Q: What does r2SCAN+rVV10 give for the (110) face of Ti₃MoNi₂ (P4/mmm) (8.7 Å film)?
A: The work function Φ is 4.4 eV.

Task: estimate the rev-vdW-DF2 result for Zr₂PtS₆ (C2/m) (remark: doubtful).
Answer: harmonic mean of the directional hole effective masses 0.688 m_0

Task: estimate the DFT (PBEsol) result for the S_{Br} defect in europium hydride bromide (EuHBr) (P4/nmm) (1 in 8).
Answer: theoretical largest eigenvalue gap in the neighborhood of the Fermi level 0.300 eV and theoretical highest occupied to lowest unoccupied eigenvalue gap 0.000 eV

Q: What does DFT (LDA) give for Y₂VAsO₈ (I-4m2)?
A: The theoretical Eg is 3.5 eV.

Q: What does DFT (r2SCAN) give for ordered Ta₀.₂₅Nb₀.₇₅Mo (P2/m)?
A: The D(E) averaged from about 0.4 eV below to about 0.4 eV above EF is 0.720 states/eV per atom, the Hill shear modulus is 73.19 GPa, the VRH Young's modulus is 198.2 GPa, the Voigt-Reuss-Hill Poisson ratio ν_VRH is 0.354, the longitudinal sound velocity vl (polycrystalline) is 5.554 km/s and the transverse acoustic velocity vT in polycrystalline form is 2.640 km/s.

Task: estimate the DFT (PBEsol) result for the Sb_{Se} defect in zinc monoselenide (ZnSe) (P4₂/mnm) (1 in 16).
Answer: ΔE_sub 2.5 eV

Q: What does hybrid DFT (HSE06) give for the W_{Ag} defect in orthorhombic AgCNS (Pnnm) (12.5% W) (remark: doubtful: a hybrid seldom loses a moment, so this one has probably kept a false state from its start)?
A: The theoretical largest eigenvalue gap in the neighborhood of the Fermi level is 1.763 eV, the theoretical highest occupied to lowest unoccupied eigenvalue gap is 0.000 eV, the net spin magnetic moment per cell is 0.000 Bohr magnetons and the highest spin magnetic moment among all atomic sites is 0.000 Bohr magnetons.
Experiment gives AgCNS (C2/c) a band gap of 3.4 eV (powder, nanostructure, diffuse reflectance).

Q: What does r2SCAN+rVV10 give for the Fe_{Al} defect (site 2 of 5) in RuPtNi₃Al₅ (P4mm) (1 in 20) (remark: doubtful: it includes the strain energy of another functional's geometry)?
A: The ΔE_sub is 1.3 eV.

Task: estimate the HSE03 result for TaRhCu₂ (I-4m2).
Answer: D(E) averaged from about 0.4 eV below to about 0.4 eV above EF 0.481 states/eV per atom

Task: estimate the PBEsol+D3(BJ) result for In₂GaP₂As (I-4m2).
Answer: theoretical Eg 0.3 eV

Q: What does DFT (PBEsol) give for the neutral Cᵢ defect in Ta₄CrFe₃ (P4/mmm) (32-atom cell)?
A: The D(E) averaged from about 0.4 eV below to about 0.4 eV above EF is 0.824 states/eV per atom, the DOS spin polarization near EF is 24.02 %, the net spin magnetic moment per cell is 6.219 Bohr magnetons and the highest spin magnetic moment among all atomic sites is 1.160 Bohr magnetons.

Q: What does rev-vdW-DF2 give for the (001) surface of alpha-Sr2VO4 (I4/mmm) (6.3 Å film)?
A: The work function Φ is 2.0 eV.

Q: What does DFT (LDA) give for the (101) surface of Tl2SeCl2Br4 (I4/m) (5.8 Å film) (remark: doubtful: it includes the strain energy of another functional's geometry)?
A: The surface energy γ is 0.2 J/m².

Q: What does DFT (r2SCAN) give for the Ga_{Si} defect in Sr₃Pd₇Si₂ (C2/m) (1 in 6)?
A: The lattice constant a is 9.893 Å, the b is 5.715 Å, the c-axis lattice parameter is 8.846 Å, the average distance from the dopant site to its 6 nearest neighbors is 2.494 Å and the change in cell volume per atom is 0.113 %.

Q: What does EV93 give for the (100) face of PtPd₃Ag₂ (P2₁/m) (7.9 Å film)?
A: The D(E) averaged from about 0.2 eV below to about 0.2 eV above EF is 1.059 states/eV per atom.

Q: What does rVV10 give for Co₂S₂₅ (P1) (close pair)?
A: The minimum distance between the two cobalt atoms is 2.796 Å.

Q: What does hybrid DFT (HSE06) give for Ruddlesden-Popper distrontium titanate?
A: The lattice constant a is 3.882 Å, the c-axis lattice parameter is 12.54 Å, the theoretical density is 5.044 g/cm³, the mean distance to the closest neighbouring atom is 2.103 Å and the shortest interatomic distance is 1.941 Å.
Experimentally, Sr2TiO4 (I4/mmm) has a = 3.89, c = 12.609 Å (tetragonal Ruddlesden-Popper n=1, ceramic, powder XRD) and a density of 4.7 g/cm³.

Task: estimate the HSEsol result for the (010) surface of Ag2HgSiS3Te (Cm) (4.0 Å film).
Answer: CBM depth below vacuum 3.6 eV

Task: estimate the rVV10 result for Zn₂In₂S₅ (R3m).
Answer: volume 23 Å³ per atom
Experiment gives it a volume of 22.00 Å³/atom (diffraction).

Q: What does HSEsol give for calcium fluorotitanate (CaTiF₆) (C2/m)?
A: The theoretical smallest direct gap is 7.063 eV.

Task: estimate the hybrid DFT (HSE06) result for the Sc_{Yb} defect (20-fold site) in YbCuAl₂ (C2/m) (1 in 9).
Answer: D(E) averaged from about 0.4 eV below to about 0.4 eV above EF 0.359 states/eV per atom

Q: What does hybrid DFT (HSE06) give for B substituting for Zn in zinc-blende ZnS (F-43m) (1 in 27)?
A: The theoretical largest eigenvalue gap in the neighborhood of the Fermi level is 2.866 eV, the net spin magnetic moment per cell is 1 Bohr magnetons and the highest spin magnetic moment among all atomic sites is 0.086 Bohr magnetons.
As measured, undoped ZnS (zinc blende, F-43m) has a band gap of 3.68 eV (direct, bulk).

Q: What does DFT (r2SCAN) give for Ti5As3 (P63/mcm)?
A: The lattice constant a is 7.518 Å and the c-axis lattice parameter is 5.171 Å.

Task: estimate the DFT (r2SCAN) result for InGa3Sb4 (Pmm2).
Answer: lattice constant a 4.404 Å, b 8.824 Å and c-axis lattice parameter 6.245 Å